Formula & Symmetry & Functional & Remark & Incompressibility [GPa] & lab value \\
\hline
ordered Cd$_{0.5}$Zn$_{0.5}$S$_{0.75}$Se$_{0.25}$ & Pm, No. 6 & PET-OMAD-S+D3(BJ) (machine-learned potential) & - & 67 & - \\
Co$_{2}$MgO$_{3}$ & P3m1, No. 156 & CHGNet 0.3.0 (machine-learned potential) & not the ground state & 97 & - \\
InMn$_{3}$C & Pm$\bar{3}$m, No. 221 & DFT-PBEsol & - & 212 & - \\
ZrZn & Pm-3m & optB88-vdW & - & 106 & - \\
WGe$_{2}$SiO$_{8}$ & Cmm2, No. 35 & DFT (LDA) & - & 216 & - \\
Al$_{2}$GaAsSb$_{2}$ & P3m1, No. 156 & DFT-PBEsol & - & 58 & - \\
silver (Ag) & Fm$\bar{3}$m, No. 225 & EAM (force field) & - & 104 & bulk modulus 104 GPa (single crystal, 300 K, ultrasonic pulse-echo) \\
AgCo$_{3}$ & P$\bar{6}$m2, No. 187 & EAM (force field) & - & 155 & - \\